DFT results

Co2CuNi4 (No. 166) | r2SCAN meta-GGA | modulus of rigidity: 94 GPa | elastic modulus: 246 GPa
Ba2Ni2Zn (R-3m) | r2SCAN meta-GGA | ρ: 5.25 g/cm^3 | energy relative to competing phases: 1 meV atom⁻¹ | cohesive energy per atom: 3.07 eV per atom | electronic DOS g(E_F): 0.86 per eV per atom
bismuth oxytelluride (Bi2O2Te) (No. 139) | r2SCAN meta-GGA | ρ: 9.43 g/cm^3 | energy relative to competing phases: -7 meV atom⁻¹ | cohesive energy per atom: 3.46 eV per atom
CuO12V5 (No. 5) | HSE06 hybrid DFT | calculated energy gap: 1.1 eV
Ti3Zn3O (Fd-3m) | r2SCAN+rVV10 | modulus of rigidity: 99 GPa | elastic modulus: 245 GPa
In4SnBi4 (I4/m) | r2SCAN+rVV10 | calculated energy gap: 0.0 eV
CsGaS3 (No. 14) | HSE06 hybrid DFT | calculated energy gap: 3.7 eV [experiment: optical gap 2.78 eV (at an unstated temperature, by diffuse reflectance spectroscopy, on a powder)]
MgPbTh (No. 139), (114)-oriented surface | r2SCAN meta-GGA | WF: 3.4 eV
Al5Bi3O12 (No. 230) | HSE06 hybrid DFT (remark: with spin-orbit coupling) | energy relative to competing phases: 84 meV atom⁻¹
As2BaCu4 (No. 166) | DFT (PBEsol) | ρ: 7.42 g/cm^3 | energy relative to competing phases: 44 meV atom⁻¹ | electronic DOS g(E_F): 0.32 per eV per atom
C2CoSc (No. 129) | r2SCAN meta-GGA | bulk modulus: 216 GPa
Li2MgSe4Si (No. 31), neutral missing selenium atom (VSe) | r2SCAN meta-GGA | change in total cell magnetization due to one vacancy: 0.00 μB
Ge4Ni3Zr2 (No. 64) | r2SCAN meta-GGA | modulus of rigidity: 79 GPa | elastic modulus: 203 GPa
TlMgF3 (Pm-3m) | r2SCAN+rVV10 | ρ: 7.10 g/cm^3 | energy relative to competing phases: -5 meV atom⁻¹ | cohesive energy per atom: 4.47 eV per atom
HfN2Zr2 (No. 71) | r2SCAN meta-GGA | magnetization M: 0.0 μ_B/atom
Bi3InS6 (No. 11) | DD-RSH-CAM with spin-orbit coupling | calculated energy gap: 1.5 eV
Pb3Zn3V2TeO14 (P321) | r2SCAN meta-GGA | formation enthalpy: -1.8 eV per atom
Ba8MoO48Pt8Te7 (No. 149) | r2SCANh | formation enthalpy: -1.6 eV per atom
trizirconium tetranitride (Zr3N4) (No. 62), indium dopant on a zirconium site (InZr) | r2SCAN, against HSE06's band edges | depth of the donor charge transition level from the CBM: 1.78 eV | acceptor CTL w.r.t. VBM: 0.20 eV | deepest defect level measured from the nearest band edge: 0.20 eV
GeTi3 (No. 82), (100)-oriented surface | r2SCAN meta-GGA | surface energy per unit area: 1.9 J m⁻²
Ca3Ga4Mg4 (No. 71) | RPBE (remark: −2.15 eV and −2.18 eV on other faces) | RPBE adsorption energy of Cl: -2.625 eV
Ba2ZnGe2O7 (P-421m) | r2SCAN+rVV10 | CB to CB+1 separation ΔE at the CBM k-point: 2.16 eV | smallest energy separation to the next band among states near the valence band maximum: 0.06 eV | m_h* along the lightest direction: 3.43 m₀ | effective hole mass m_h* along the direction of largest mass: 5.25 m₀ | abs(E_v↑ − E_v↓): 0.00 eV | energy separation to the next band at the valence band maximum: 0.34 eV
LiSnTe2 (No. 15), (13-1)-oriented surface | r2SCAN+rVV10 | surface energy per unit area: 0.4 J m⁻²
BiSc2Te (No. 166), (10-14)-oriented surface | r2SCAN+rVV10 | surface energy per unit area: 0.6 J m⁻²
Tl2Ag2TiS4 (P42/mcm) | r2SCAN+rVV10 | ρ: 5.98 g/cm^3 | energy relative to competing phases: -14 meV atom⁻¹ | cohesive energy per atom: 3.86 eV per atom
zircon (ZrSiO4) | r2SCAN meta-GGA | ρ: 4.63 g/cm^3 | energy relative to competing phases: -40 meV atom⁻¹ | cohesive energy per atom: 7.04 eV per atom [experiment: density 4.68 g/cm³ (zircon, 298 K, approximate)]
PrTh3As4 (Cmmm) | r2SCAN+rVV10 | ρ: 8.70 g/cm^3 | energy relative to competing phases: 1 meV atom⁻¹ | electronic DOS g(E_F): 0.49 per eV per atom
Bi8Ni7VY8 (No. 216), (100)-oriented surface | r2SCAN meta-GGA (remark: may be polar) | surface energy per unit area: 1.1 J m⁻²
FeGaMn4 (No. 12) | DFT (PBEsol) | magnetization M: 0.0 μ_B/atom
Al6Pd5 (No. 164) | r2SCAN meta-GGA | formation enthalpy: -0.8 eV per atom
As7Ni12Pr2 (No. 174) | r2SCAN meta-GGA | cell volume per atom: 14 Å³ per atom
Mg3Si4O10(O2) (Cc), (010) surface | r2SCAN meta-GGA | surface energy per unit area: 1.7 J m⁻²